DFT results

When AlN (P63mc) is measured, the volume is 10.43 Å³/atom (diffraction). When AlN (aluminum nitride) is calculated with r²SCAN, the volume is 10.4 Å³ per atom.
We ran GGA-PBEsol on W₂Mo (space group P3̄m1, trigonal) ((0001)-plane biaxial strain: +0.75%) and found that its density of states within about 0.2 eV of the Fermi level is 0.502 states/eV per atom, its mean Fermi velocity is 7.789 10⁵ m/s, its energy relative to the unstrained cell is 2.942 meV/atom and its mean in-plane stress, positive in tension is 3.989 GPa.
We ran GGA-PBE on Cr₂Au₃TlPb₁₀ (space group C2, monoclinic) and found that its net magnetic moment is 0.00 μB per atom.
We ran GGA-PBEsol on L12 Pt₃Ag (+1.5% biaxial strain in (110), no Poisson relaxation) and found that its lowest optical phonon at the zone centre (negative if imaginary) is 115.4 cm⁻¹.
When trigonal tellurium (space group P3₁21, trigonal) is calculated with GGA-PBEsol, the lowest optical phonon at the zone centre (negative if imaginary) is 82.27 cm⁻¹.
In experiments on CaH2 (Pnma), a = 5.97, b = 3.602, c = 6.834 Å (150 K, diffraction, on the paper's own axes) and the density is 1.9 g/cm³ (298 K). When orthorhombic calcium hydride is calculated with r²SCAN, the lattice constant a is 5.895 Å, the lattice constant b is 3.558 Å, the lattice constant c is 6.772 Å, the density is 1.968 g/cm³, the mean distance to the nearest neighbour is 2.290 Å and the shortest distance from Ca to another atom is 2.241 Å.
We ran GGA-PBE on PdSi (space group P213) and found that its density of states within about 0.2 eV of the Fermi level is 0.313 states/eV per atom.
When K2NiF4 (space group I4/mmm) is calculated with PBE+U, the calculated band gap is 5.33 eV.
When TiCrN₂ (space group P3̄m1, trigonal) is calculated with RPBE, the density of states within about 0.4 eV of the Fermi level is 0.510 states/eV per atom, the spin polarisation near the Fermi level is 29.33 % and the largest spin moment on one atom is 2.516 μB.
When a nanosheet of Sb₂Te₃ (antimony telluride) is calculated with HSE06@PBE (remark: doubtful), the calculated smallest direct gap is 1.294 eV.
When RbOH (rubidium hydroxide) (space group Cmcm, orthorhombic) ((001)-plane biaxial strain: +2%) is calculated with revPBE (remark: doubtful: it relaxed to a cell whose proportions differ from the given one's by over 8%), the calculated band gap is 2.73 eV.
When Hf₂CN (space group P4/mmm, tetragonal) is calculated with GGA-PBEsol, the density of states within about 0.4 eV of the Fermi level is 0.214 states/eV per atom and the energy relative to the R-3m order is -3.063 meV/atom.
We ran r²SCAN on Na₄MoWO₈ (space group F4̄3m, cubic) (+1.2% strain applied along the [110] axis) and found that its volume is 13.4 Å³ per atom.
In the lab, NiMnSb (F-43m) shows a saturation moment per atom of 1.33 μB (C1_b half-Heusler). We ran PW91 on half-Heusler NiMnSb (space group F4̄3m, cubic) and found that its net magnetic moment is 1.34 μB per atom.
When TiSiC₂ (space group P6₃mc, hexagonal) is calculated with GGA-PBEsol, the mean electron effective mass is 0.68 electron masses.
We ran GGA-PBEsol on VMo₃N₄ (space group P3̄m1, trigonal) and found that its formation energy is -0.80 eV per atom.
In experiments on unstrained Cu2O (cuprite, Pn-3m), the highest zone-centre phonon is 605 cm⁻¹ (single crystal, infrared reflectance with Kramers-Kronig transformation). We ran GGA-PBEsol on cuprite cuprous oxide ((001)-plane biaxial strain: -1.2%) (remark: without LO-TO splitting) and found that its highest zone-center phonon frequency is 672 cm⁻¹.
We ran PBE0@PBE on colquiriite-type LiCaGaF₆ and found that its calculated band gap is 9.45 eV.
When Co₃In₂Te₂ (space group R3̄m, rhombohedral) (ferromagnetic configuration) is calculated with GGA-PBEsol, the lattice constant a is 5.390 Å, the lattice constant c is 15.19 Å, the density is 8.625 g/cm³ and the mean distance to the nearest neighbour is 2.540 Å.
When ordered MnS₀.₅Se₀.₅ (space group C222, orthorhombic) (+1.12% shear, axes [001] and [100]) is calculated with TPSS, the largest spin moment on one atom is 4.095 μB.
When Zn2SSe (space group P63mc) (+1% biaxial strain in the (0001) plane) is calculated with GGA-PBE, the energy relative to the unstrained cell is 1.615 meV/atom and the mean in-plane stress, positive in tension is 1.269 GPa.
In the lab, SrHg (Pm-3m) shows a = 3.93 Å (CsCl type). We ran GGA-PBEsol on SrHg (space group Pm-3m) and found that its lattice constant a is 3.920 Å, its density is 7.943 g/cm³ and its mean distance to the nearest neighbour is 3.395 Å.
As measured, unstrained Sb (rhombohedral beta-phase (grey arsenic type), R-3m) has a highest zone-centre phonon of 149.2 cm⁻¹ (Raman spectroscopy). We ran GGA-PBE on rhombohedral antimony ((0001)-plane biaxial strain: +2%) (remark: without LO-TO splitting) and found that its highest zone-center phonon frequency is 137 cm⁻¹.
When ZrBr₄ (zirconium tetrabromide) (space group P2/c, monoclinic) ((001)-plane biaxial strain: -3%) is calculated with optB86b-vdW (remark: doubtful), the hole mass (harmonic mean over directions) is 1.229 m_e.